Computed values

Measurements on Bi2O2(TeO3) (Aem2) find a density of 7.78 g/cm³ (smirnite, specific gravity). When smirnite (Bi<sub>2</sub>O<sub>2</sub>(TeO<sub>3</sub>)) is calculated with r2SCAN+rVV10, the density is 7.97 g/cm³, the energy above competing phases is -14 meV/atom and the cohesive energy is 4.06 eV/atom.
When KLaSe2 (R-3m) (temperature: 300) is calculated with r2SCAN+rVV10, the lattice thermal conductivity in its best direction at 300 K by the Boltzmann equation in r2SCAN is 5.72 W/(m K), the mean lattice thermal conductivity with one isotope of each element at 300 K by the Boltzmann equation in r2SCAN is 4.62 W/(m K), the share of the heat-carrying phonons' scattering that is by four-phonon collisions at 300 K by the Boltzmann equation in r2SCAN is 13 % and the free path beyond which half of the heat is carried at 300 K by the Boltzmann equation in r2SCAN is 26.2 nm.
When rhombohedral AuScTe (R-3m) is calculated with r2SCAN, the net moment is 0.00 μB/atom.
As measured, CaCO3 (calcite, R-3c) has a highest zone-centre phonon of 1440 cm⁻¹ (powder, film, micro-Raman). When calcite calcium carbonate (R-3c) is calculated with r2SCAN, the highest vibration at Γ, without the longitudinal shift is 1443 cm⁻¹, the strongest Raman line between 120 and 400 cm⁻¹ is 285 cm⁻¹, the scattering efficiency of the strongest Raman line between 120 and 400 cm⁻¹ is 43.4 10⁻⁹ per cm and steradian, the scattering efficiency of all the Raman lines between 120 and 400 cm⁻¹, longitudinal ones aside is 54.0 10⁻⁹ per cm and steradian and the share of the strongest Raman line between 120 and 400 cm⁻¹ in the spectrum's area is 43 %.
As measured, AlH3 (R-3c) has a density of 1.477 g/cm³ (α) and a cohesive energy of 2.67 eV per atom. When rhombohedral aluminum hydride (R-3c) is calculated with r2SCAN, the density is 1.49 g/cm³ and the cohesive energy is 2.72 eV/atom.
When Ca2GeH2 (I4/mmm) is calculated with r2SCAN+rVV10, the calculated band gap is 0.00 eV.
When CuIn2S3Cl (R-3m) is calculated with r2SCAN, the density is 4.64 g/cm³, the energy above competing phases is 15 meV/atom and the cohesive energy is 3.49 eV/atom.
When SrZnGeO4 (I-4) is calculated with r2SCAN, the mean electron mass is 0.39 m_e.
When hexagonal LiAuC<sub>2</sub> (P-6m2) is calculated with r2SCAN+D4, the holes' least distance to the next band, among the states near their edge is 0.00 eV, the hole mass in the lightest direction is 0.51 mₑ, the hole mass in the heaviest direction is 2.42 mₑ, the holes' distance to the next band at their edge is 0.00 eV and the limited density-of-states mass of the electrons is 0.57 mₑ.
When tetragonal LiSrN (P4/nmm) is calculated with r2SCAN+rVV10 (remark: without LO-TO splitting), the top optical phonon is 518 cm-1.
We ran linear response in PBEsol on KNa2 (P63/mmc) and found that its electron-phonon coupling λ is 0.18.
We ran r2SCAN on cubic lithium hexahydridoplatinate(IV) (Fm-3m) and found that its net moment is 0.00 μB/atom.
When LiCoO2 (R-3m) is measured, the formation enthalpy is -679.6 kJ/mol (powder, 300 K). When O3-lithium cobalt oxide is calculated with r2SCAN+U, the energy of formation is -1.70 eV/atom.
When tetragonal Rb<sub>2</sub>HgCl<sub>4</sub> (P4/mmm) is calculated with r2SCAN+rVV10 with independent particles and HSE06's gap, at long wavelengths, the long-wave birefringence by independent particles is 0.153 and the long-wave refractive index by independent particles is 1.69.
When cubic Ti<sub>6</sub>Cu<sub>8</sub>Be<sub>15</sub> (Fm-3m) is calculated with r2SCAN, the density is 5.05 g/cm³, the energy above competing phases is -59 meV/atom, the cohesive energy is 4.26 eV/atom and the states at Fermi level is 0.41 per eV per atom.
We ran HSE06+D3 on orthorhombic AsPS<sub>4</sub> (C222<sub>1</sub>) and found that its calculated least direct gap is 2.78 eV and its density is 2.72 g/cm³.